First-principles data

At the DFT (PBEsol) level, Pt$_8$Pd$_3$Au (#12) shows a volume of 15 Å³ per atom.

At the optB88-vdW level, CaLaRh$_2$ (#225) shows a volume of 21 Å³ per atom.

According to SevenNet-0 (machine-learned potential), Zn$_2$OS (#59) has a volume of 14 Å³ per atom.

At the PET-MAD-S 1.6 (machine-learned potential) level, La$_3$Sn$_2$Ga (#164) shows a volume of 30 Å³ per atom.

According to r2SCAN meta-GGA, BSi$_2$P (#122) (pressurized to 4 GPa) has a volume of 15 Å³ per atom.

According to PET-MAD-S 1.6 (machine-learned potential), CdScAsS (#160) has a volume of 27 Å³ per atom.

According to DFT (PBEsol), Cd$_3$Zn$_5$O$_8$ (#156) has a volume of 13 Å³ per atom.

According to r2SCAN meta-GGA, Na$_3$LiSr$_2$Se$_4$ (#8) has a volume of 27 Å³ per atom.

According to HSEsol+SOC, Li$_3$ReO$_4$ (#121) (pressurized to 10 GPa) has a volume of 9 Å³ per atom.

At the DFT (PBEsol) level, HfRuIrSi$_2$ (#119) shows a volume of 15 Å³ per atom.

At the r2SCAN meta-GGA level, ScZrNi4Al2 (P-6m2) shows a volume of 14 Å³ per atom.

At the Stillinger-Weber (force field) level, CdHg$_4$Zn$_3$Se$_8$ (#160) shows a volume of 26 Å³ per atom.

At the r2SCAN meta-GGA level, Ga$_3$BP$_4$ (#160) (uniaxial [0001] strain of +1%) shows a volume of 18 Å³ per atom.

At the r²SCAN+SOC level, AgSc$_3$As$_2$Se$_2$ (#115) shows a volume of 28 Å³ per atom.

According to r2SCAN meta-GGA, Ga$_2$AlN$_2$P (#8) has a volume of 14 Å³ per atom.

At the PET-OMAD-S (machine-learned potential) level, bcc V (R$\bar{3}$m symmetry prior to optimization) shows a volume of 13 Å³ per atom. Experimentally, it has a volume of 13.88 Å³/atom (diffraction).

According to HISS+SOC, CaB2ZrO6 (R-3c) has a volume of 11 Å³ per atom.

At the HSE12s level, Y$_2$BiO$_2$ (#139) shows a volume of 20 Å³ per atom.

At the r2SCAN meta-GGA level, Nb$_2$Pt (#140) (pressurized to 12 GPa) shows a volume of 17 Å³ per atom.

According to PET-OMat-S (machine-learned potential), BaSrRhNiO$_6$ (#216) has a volume of 13 Å³ per atom.

At the DFT (PBEsol) level, Ga3AlP2Sb2 (Cmm2) shows a volume of 24 Å³ per atom.

At the r²SCAN+D3(BJ) level, HfMo$_2$O$_8$ (#164) shows a volume of 16 Å³ per atom.

According to DFT (PBEsol), Pb$_5$SSe$_3$Te (#160) has a volume of 29 Å³ per atom.

At the MACE-MPA-0 (machine-learned potential) level, Pd$_3$In (#221) shows a volume of 17 Å³ per atom.

According to BEEF-vdW, 1T-NbTe$_2$ (pressurized to 2 GPa) has a volume of 27 Å³ per atom. In the lab, NbTe2 (C2/m) at ambient pressure shows a volume of 26.20 Å³/atom (diffraction).

According to DFT (PBEsol), HfZrRh$_2$As$_2$ (#115) has a volume of 18 Å³ per atom.

At the PET-OMAD-S (machine-learned potential) level, In$_2$Ga$_2$AlAs$_5$ (#119) shows a volume of 25 Å³ per atom.

At the HSE06 hybrid DFT level, SnPbSeTe (#25) shows a volume of 32 Å³ per atom.

At the PET-OMat-S (machine-learned potential) level, Cr$_5$Ta (#191) shows a volume of 13 Å³ per atom.

According to BEEF-vdW, SiC (#156) (-1.5% (11$\bar{2}$0) biaxial strain) has a volume of 10 Å³ per atom. In experiments on unstrained SiC (R3m), the volume is 10.36 Å³/atom (diffraction).

According to HISS, WPt2 (Immm) (at 8 GPa) has a volume of 15 Å³ per atom.

At the DFT-LDA level, Zr$_2$Zn (#139) shows a volume of 19 Å³ per atom.